Simulation summary

lithium tantalate in P-1, No. 2, O-site F (FO) (site 2 of 3), site fraction 1/18 by r2SCAN0 -> calculated largest gap near E_F 4.264 eV, calculated E_LUMO − E_HOMO 2.520 eV, net spin magnetic moment per cell 1 μ_B, largest atomic spin magnetic moment 0.223 μ_B [experimental value: undoped LiTaO3 (R3c): band gap 4.5 eV (UV absorption edge)]
cinnabar-type mercury(II) oxide, Hg-site Bi (BiHg), site fraction 1/12 by HSE06 -> calculated largest gap near E_F 1.593 eV, calculated E_LUMO − E_HOMO 0.000 eV [experimental value: undoped HgO (Pnma): band gap 2.19 eV (photoconductivity)]
GaAl3AsPSb2 in Cm, No. 8 by HSE06 -> mean atomic volume 25 A^3/atom
wolframite-type FeVO4 in P2/c, (001) surface, 7.1 Å film by PBEsol (remark: not the ground state) -> calculated E_g 0.0 eV [experimental value: bulk FeVO4 (phase I, P-1): band gap 2.1 eV]
Sr4In2Ga in R-3m, No. 166, (10-11) surface plane, 14.3 Å thick by PET-MAD-S 1.6 (machine-learned potential) -> surface energy per unit area 0.7 J m-2
Ti3Mo2Al in P4/mmm, No. 123, (110) surface plane, 9.1 Å thick by PBEsol -> electron work function 4.6 eV
Ti4SiC2S in P-6m2, No. 187, (11-20) surface plane, 7.7 Å thick by LDA (remark: doubtful: it includes the strain energy of another functional's geometry) -> surface energy per unit area 2.7 J m-2
SrH2PbO2Br2 in Cm, No. 8, (010) surface plane, 6.0 Å thick by sX-LDA -> calculated direct gap E_g,dir 3.798 eV
ordered GaAs0.8Sb0.2 in I-4, No. 82 by r2SCAN -> mean atomic volume 24 A^3/atom
CsYbI3 in Pnma, (100) surface, 8.6 Å film by HSE06 (remark: 4f levels left out) -> calculated E_g 4.6 eV
Rb2LiTiCl6 in P-3m1, No. 164 by HSE06 (remark: doubtful: the cells may differ in a second way, such as a distortion that only some of them made, so their differences needn't come from the stated change) -> shortest interatomic distance 2.424 Å
PuGa3 in P63/mmc, Pb substituting for Ga, 1 in 18 by HSE06 (remark: not the ground state) -> N(E) within ~0.4 eV of E_F 0.279 states/eV per atom, degree of spin polarisation around E_F 2.92 %, net spin magnetic moment per cell 30.19 μ_B
WMo2VSe8 in P3m1, No. 156 by PBEsol+DMFT -> max. long-lived d moment (PM state) 0.588 μ_B, largest instantaneous d-electron local moment 1.878 μ_B
ordered WSe1.75S0.25 in Cm, No. 8 by rev-vdW-DF2 -> calculated E_g 0.9 eV
MgCd2Se3 in P-3m1, No. 164, (10-10) surface plane, 13.7 Å thick by HSE06 -> electron affinity (EA) 4.9 eV
SrCuGa6 in P4/mmm, No. 123, neutral Ga vacancy (VGa) (next to 2 Cu and 3 Ga), periodic cell with 32 atoms by r2SCAN -> N(E) within ~0.4 eV of E_F 0.268 states/eV per atom